HSE06@PBE gives the (10-11) surface of ilmenite-type LiNbO3 (R-3) (13.0 Å film) a theoretical band gap E_g of 5.57 eV. Experiment gives bulk LiNbO3 (R3c) a band gap of 3.76 eV (powder, diffuse reflectance).

DFT (r2SCAN) gives TiN (I4/mmm) a theoretical band gap E_g of 0.00 eV. Experiment gives TiN (phase not stated) a band gap of 0 eV (metallic, no gap).